SnIrMn (space group F-43m, cubic), on the r2SCAN structure by RPA (remark: from α-Mn and white Sn) => E<sub>form</sub> -0.28 eV/atom
dysprosium ferrite orthoferrite by r2SCAN+D4 => E<sub>form</sub> -2.89 eV/atom; vs lab value: formation enthalpy -1379 kJ/mol (compiled experimental thermochemistry)
Mn<sub>2</sub>CaO<sub>4</sub> (space group Pbcm, orthorhombic) by r2SCAN+D4 => E<sub>form</sub> -2.54 eV/atom
C15 Al<sub>2</sub>Gd by PBE+D3 => E<sub>form</sub> -0.55 eV/atom
LiFePO<sub>4</sub> (lithium ferrophosphate) (space group Pnma, orthorhombic) by MS2 => E<sub>form</sub> -2.07 eV/atom; vs lab value: formation enthalpy -1616 kJ/mol (high-temperature drop calorimetry)
Sc5Ge3 (space group P63/mcm) by vdW-DF-cx => E<sub>form</sub> -0.92 eV/atom
Ag<sub>2</sub>Y (space group I4/mmm, tetragonal) by PBE0 => E<sub>form</sub> -0.33 eV/atom; vs lab value: formation enthalpy -79.8 kJ/mol (high-temperature direct synthesis calorimetry)
tetragonal spinel zinc manganese oxide by BLYP => E<sub>form</sub> -1.74 eV/atom; vs lab value: formation enthalpy -1337 kJ/mol (hetaerolite, 298.15 K)
Pb<sub>2</sub>V<sub>3</sub>O<sub>18</sub>Se<sub>5</sub> (space group Pnma, orthorhombic) by BLYP (remark: it relaxed far from the starting structure) => E<sub>form</sub> -1.39 eV/atom
Na<sub>3</sub>Li(SO<sub>4</sub>)<sub>2</sub>·6H<sub>2</sub>O (space group R3c, rhombohedral) by DFT-LDA => E<sub>form</sub> -1.65 eV/atom
W<sub>2</sub>BiSmO<sub>9</sub> (space group Pnma, orthorhombic) by DFT (PBE) => E<sub>form</sub> -2.32 eV/atom
KIn(TeO3)2 (space group Pnma) by PBE+D3 => E<sub>form</sub> -1.39 eV/atom
Bi<sub>2</sub>Ge<sub>3</sub>O<sub>9</sub> (space group P6<sub>3</sub>/m, hexagonal) by rev-vdW-DF2 => E<sub>form</sub> -1.60 eV/atom
Cd4As2I3 (space group Pa-3) by r2SCAN meta-GGA => E<sub>form</sub> -0.47 eV/atom
Pd2MnSn (space group Fm-3m) by rev-vdW-DF2 => E<sub>form</sub> -0.38 eV/atom
cubic dysprosium(III) oxide by r2SCAN+D3 => E<sub>form</sub> -3.94 eV/atom; vs lab value: formation enthalpy -1865 kJ/mol, or -3.8667 eV/atom (C-type (bcc), 298.15 K)
Ga<sub>3</sub>Co (space group P4<sub>2</sub>/mnm, tetragonal) by optB86b-vdW => E<sub>form</sub> -0.25 eV/atom; vs lab value: formation enthalpy -117.6 kJ/mol (powder, 298 K, direct synthesis calorimetry)
spinel ZnGa2O4 (space group Fd-3m) by rev-vdW-DF2 => E<sub>form</sub> -1.90 eV/atom
D022 VAl3 (space group I4/mmm) by optB88-vdW => E<sub>form</sub> -0.29 eV/atom; vs lab value: formation enthalpy -111 kJ/mol (at 298 K, by calorimetry)
delta-titanium mononitride by HSE06 hybrid DFT => E<sub>form</sub> -1.82 eV/atom; vs lab value: formation enthalpy -80.5 kcal/mol (face-centred cubic)
cubic indium sesquioxide by BEEF-vdW => E<sub>form</sub> -1.58 eV/atom; vs lab value: formation enthalpy -925.79 kJ/mol (cubic, 298.15 K)
VAgCs<sub>2</sub>S<sub>4</sub> (space group Fddd, orthorhombic) by optB86b-vdW => E<sub>form</sub> -1.06 eV/atom
pyrite-type silicon diphosphide by DFT (PBE) => E<sub>form</sub> -0.14 eV/atom
antifluorite dilithium selenide (space group Fm-3m, cubic) by SCAN => E<sub>form</sub> -1.42 eV/atom; vs lab value: formation enthalpy -442.3 kJ/mol (calorimetry)